Calculated properties

Q: What does DFT (r2SCAN) give for Ba2MgP2 in Ibam?
A: The formation enthalpy is -1.21 eV per atom.

Task: estimate the r2SCAN+D4 result for ScSF in Pmmn.
Answer: formation enthalpy -3.03 eV per atom

Q: What does r2SCAN+D4 give for NH4I in P4/nmm?
A: The formation enthalpy is -0.49 eV per atom.
Experiment gives NH4I (Fm-3m) a formation enthalpy of -201.4 kJ/mol (298 K).

Task: estimate the DFT (r2SCAN) result for CaScO(BO3) in P2_1/m.
Answer: formation enthalpy -3.35 eV per atom

Q: What does r2SCAN+rVV10 give for Ca2SbCl in R-3m?
A: The formation enthalpy is -1.74 eV per atom.

Q: What does optB86b-vdW give for ZrCl in P-3m1?
A: The formation enthalpy is -1.42 eV per atom.
In experiments on ZrCl (R-3m), the formation enthalpy is -1.37 eV/atom (single crystal, 298.15 K).

Q: What does r2SCAN+rVV10 give for LiI3·2H2O in P1?
A: The formation enthalpy is -0.91 eV per atom.

Task: estimate the DFT (r2SCAN) result for Mg2AsI in R-3m.
Answer: formation enthalpy -0.93 eV per atom

Task: estimate the r2SCAN+rVV10 result for Sn2OBr2 in C2/m.
Answer: formation enthalpy -1.03 eV per atom

Task: estimate the r2SCAN+rVV10 result for LiAcSb2 in P4/nmm.
Answer: formation enthalpy -1.05 eV per atom

Task: estimate the DFT (r2SCAN) result for Hf2Zr2CN3 in R-3m.
Answer: formation enthalpy -1.71 eV per atom

Task: estimate the DFT (r2SCAN) result for LiPt2Be in R-3m.
Answer: formation enthalpy -0.71 eV per atom

Q: What does DFT (r2SCAN) give for Pb2B2O5 in P-1?
A: The formation enthalpy is -2.03 eV per atom.

Task: estimate the DFT (PBE) result for Li2ScCuAl4 in P4/mmm.
Answer: formation enthalpy -0.26 eV per atom

Task: estimate the hybrid DFT (HSE06) result for calcite CaCO3 in R-3c.
Answer: formation enthalpy -2.35 eV per atom
Experimentally, it has a formation enthalpy of -1207 kJ/mol (marble (calcite), 298 K).

Q: What does r2SCAN+D4 give for BiSI in Pmmn?
A: The formation enthalpy is -0.46 eV per atom.
In the lab, BiSI (Pnma) shows a formation enthalpy of -121.7 kJ/mol (powder, 298 K, EMF of concentration cells).

Q: What does DFT (r2SCAN) give for Na2(NO2)(NO3) in C2?
A: The formation enthalpy is -0.94 eV per atom.

Q: What does DFT (r2SCAN) give for Ti2Nb3Tc in P4/mmm?
A: The formation enthalpy is -0.15 eV per atom.

Q: What does DFT (r2SCAN) give for LiAuBi in F-43m?
A: The formation enthalpy is -0.40 eV per atom.

Q: What does r2SCANh give for CsLiTeO3 in R3m?
A: The formation enthalpy is -1.60 eV per atom.

Q: What does DFT (r2SCAN) give for WOBr3 in P2_1/c?
A: The formation enthalpy is -1.10 eV per atom.
When WOBr3 (phase not stated) is measured, the formation enthalpy is -527 kJ/mol, or -1.09 eV/atom (single crystal).

Task: estimate the DFT (r2SCAN) result for CsGaS3 in Cc.
Answer: formation enthalpy -1.00 eV per atom

Q: What does DFT (r2SCAN) give for PtCu in P6_3/mmc?
A: The formation enthalpy is -0.17 eV per atom.

Task: estimate the rev-vdW-DF2 result for K4H3(OH) in Fmm2.
Answer: formation enthalpy -0.65 eV per atom

Q: What does DFT (r2SCAN) give for Ti3Tc3BP2 in P-62m?
A: The formation enthalpy is -1.08 eV per atom.

Q: What does DFT (PBEsol) give for Mg3GaN in Pm-3m?
A: The formation enthalpy is -0.41 eV per atom.

Q: What does DFT (r2SCAN) give for LiN3 in R-3m?
A: The formation enthalpy is -0.12 eV per atom.
Experimentally, LiN3 (C2/m) has a formation enthalpy of 10.8 kJ/mol, or 0.028 eV/atom (298 K).

Task: estimate the r2SCAN+rVV10 result for Ta3SeI4Br3 in P3m1.
Answer: formation enthalpy -0.81 eV per atom

Task: estimate the DFT (r2SCAN) result for DyPd2Tl in Fm-3m.
Answer: formation enthalpy -0.71 eV per atom

Q: What does DFT (r2SCAN) give for CaPb2AuO6 in Cmmm?
A: The formation enthalpy is -1.32 eV per atom.

Task: estimate the DFT (r2SCAN) result for RbSiHF6 in P1.
Answer: formation enthalpy -2.99 eV per atom

Task: estimate the r2SCAN+rVV10 result for SiOF2 in Cmcm.
Answer: formation enthalpy -3.29 eV per atom